Computed values

- Ca8Mg5Zn in Cmmm: GGA-PBEsol density of electronic states g(E) within roughly 0.4 eV on either side of the Fermi level 0.804 states/eV per atom
- trigonal Pt3Ni4Ge4 in P3m1, under uniaxial strain of +1.6% in the [0001] direction: SOGGA density of electronic states g(E) within roughly 0.4 eV on either side of the Fermi level 0.443 states/eV per atom
- orthorhombic Ti8SnGeN4O2 in Imm2, (001) plane strained biaxially by -3.6%: GGA-PBEsol density of electronic states g(E) within roughly 0.4 eV on either side of the Fermi level 0.474 states/eV per atom, energy relative to the unstrained structure 38.41 meV atom⁻¹, average of the two in-plane principal stresses (tension taken as positive) -15.48 GPa
- monoclinic La4PdPt3Si4 in C2, (001) plane strained biaxially by -1%: r²SCAN density of electronic states g(E) within roughly 0.4 eV on either side of the Fermi level 0.609 states/eV per atom, energy relative to the unstrained structure 2.580 meV atom⁻¹, average of the two in-plane principal stresses (tension taken as positive) -1.759 GPa
- orthorhombic Ru6In5Sn in Cmmm: SG4 density of electronic states g(E) within roughly 0.4 eV on either side of the Fermi level 0.976 states/eV per atom
- orthorhombic Ag2ZnSiS2Te2 in Fmm2: SG4 density of electronic states g(E) within roughly 0.4 eV on either side of the Fermi level 0.074 states/eV per atom
- Co4Si in I4/m, spins ferromagnetic: WC density of electronic states g(E) within roughly 0.4 eV on either side of the Fermi level 1.306 states/eV per atom, degree of spin polarisation around EF -42.61 %, highest spin moment of any atom 1.186 Bohr magnetons
- tetragonal NbWMn2 in P4/mmm, P4/mmm ordering, 67% unlike pairs: HSE density of electronic states g(E) within roughly 0.4 eV on either side of the Fermi level 0.426 states/eV per atom
- tetragonal W3MoCu2Al10 in P4/mmm: HSE (remark: doubtful: the average over energy may be far from the value at the Fermi level itself, and can even change the other way) density of electronic states g(E) within roughly 0.4 eV on either side of the Fermi level 0.075 states/eV per atom
- orthorhombic Ta2WVS8 in Imm2, pressure: 1.5 GPa: r²SCAN+rVV10 density of electronic states g(E) within roughly 0.4 eV on either side of the Fermi level 0.515 states/eV per atom
- trigonal SnSeO in P3m1: HSE06+D3(BJ) density of electronic states g(E) within roughly 0.4 eV on either side of the Fermi level 0.103 states/eV per atom
- SnPbGe3Si in Cc: r²SCAN density of electronic states g(E) within roughly 0.4 eV on either side of the Fermi level 0.058 states/eV per atom, relative energy vs. the Cm ordering with 71% heteroatomic pairs 0.220 meV atom⁻¹
- tetragonal TiFeN in P4/nmm, up-down-up-down spin configuration: HSE density of electronic states g(E) within roughly 0.4 eV on either side of the Fermi level 0.263 states/eV per atom, highest spin moment of any atom 2.066 Bohr magnetons
- rhombohedral Ag6BiSbO8 in R3: r²SCAN density of electronic states g(E) within roughly 0.4 eV on either side of the Fermi level 0.367 states/eV per atom
- rhombohedral ZrTi6Sn4 in R-3m, (0001) plane strained biaxially by -1%: GGA-PBEsol density of electronic states g(E) within roughly 0.4 eV on either side of the Fermi level 1.017 states/eV per atom, energy relative to the unstrained structure 3.251 meV atom⁻¹, average of the two in-plane principal stresses (tension taken as positive) -2.676 GPa
- rhombohedral NbSn3S7Se in R3m: GGA-PBEsol density of electronic states g(E) within roughly 0.4 eV on either side of the Fermi level 0.309 states/eV per atom
- orthorhombic In2AlSb3 in Cmmm: GGA-PBEsol (remark: doubtful: the cells may differ in a second way, such as a distortion that only some of them made, so their differences needn't come from the stated change) density of electronic states g(E) within roughly 0.4 eV on either side of the Fermi level 0.547 states/eV per atom
- Ta7Co6 in R-3m, at 1.5 GPa: GGA-PBEsol density of electronic states g(E) within roughly 0.4 eV on either side of the Fermi level 1.024 states/eV per atom
- cubic AgSbAs in P213, pressure: 1 GPa: GGA-PBEsol density of electronic states g(E) within roughly 0.4 eV on either side of the Fermi level 0.433 states/eV per atom
- orthorhombic SmPtGe in Cmcm: HSE density of electronic states g(E) within roughly 0.4 eV on either side of the Fermi level 0.673 states/eV per atom, highest spin moment of any atom 5.182 Bohr magnetons
- monoclinic TaCoTe2 in P21/c, pressure: 4.5 GPa: r²SCAN+D3(BJ) density of electronic states g(E) within roughly 0.4 eV on either side of the Fermi level 0.686 states/eV per atom
- ZrW3O8 in Cm: r²SCAN density of electronic states g(E) within roughly 0.4 eV on either side of the Fermi level 0.342 states/eV per atom
- tetragonal Co3GeTe4 in I-42m, non-spin-polarized: GGA-PBEsol density of electronic states g(E) within roughly 0.4 eV on either side of the Fermi level 1.054 states/eV per atom, E − E(FM start) 6.83 meV per Co atom
- cubic RaSrCaFeS6 in F-43m, spins antiparallel between neighbouring (001) planes: r²SCAN density of electronic states g(E) within roughly 0.4 eV on either side of the Fermi level 0.607 states/eV per atom, highest spin moment of any atom 2.523 Bohr magnetons
- cubic Rb2LiNiF6 in Fm-3m, spins antiparallel between neighbouring (111) planes: GGA-PBEsol (remark: doubtful) density of electronic states g(E) within roughly 0.4 eV on either side of the Fermi level 0.291 states/eV per atom
- tetragonal MgAu4As2 in P42/mnm, at the lattice parameters of MgAu4P2: GGA-PBEsol density of electronic states g(E) within roughly 0.4 eV on either side of the Fermi level 0.194 states/eV per atom
- La6GeTe3S2 in C2/m, +1.2% uniaxial strain along [010]: LDA density of electronic states g(E) within roughly 0.4 eV on either side of the Fermi level 0.433 states/eV per atom
- orthorhombic WPdSi in Pnma, at the lattice parameters of TiPdSi: r²SCAN density of electronic states g(E) within roughly 0.4 eV on either side of the Fermi level 0.516 states/eV per atom
- monoclinic CrAu4 in C2/m: WC density of electronic states g(E) within roughly 0.4 eV on either side of the Fermi level 0.419 states/eV per atom, highest spin moment of any atom 3.594 Bohr magnetons; vs experiment: CrAu4 (Au4X structure, I4/m): ordered moment = 3.2 μB (for Cr, literature magnetic measurement)
- Ta3ReS6Se2 in Imm2, +1.5% biaxial strain in the (010) plane: rVV10 density of electronic states g(E) within roughly 0.4 eV on either side of the Fermi level 0.396 states/eV per atom, energy relative to the unstrained structure 6.223 meV atom⁻¹, average of the two in-plane principal stresses (tension taken as positive) 3.246 GPa
- trigonal KV2Br6 in P-31m, non-spin-polarized: vdW-DF-cx density of electronic states g(E) within roughly 0.4 eV on either side of the Fermi level 1.215 states/eV per atom, energy relative to the solution obtained from ferromagnetic initial spins 974.0 meV per V atom
- trigonal Ir2CoPdSi2 in P3m1, (0001) plane strained biaxially by -2%: GGA-PBEsol density of electronic states g(E) within roughly 0.4 eV on either side of the Fermi level 0.636 states/eV per atom, degree of spin polarisation around EF -26.99 %, highest spin moment of any atom 1.173 Bohr magnetons, energy relative to the unstrained structure 13.34 meV atom⁻¹, average of the two in-plane principal stresses (tension taken as positive) -8.125 GPa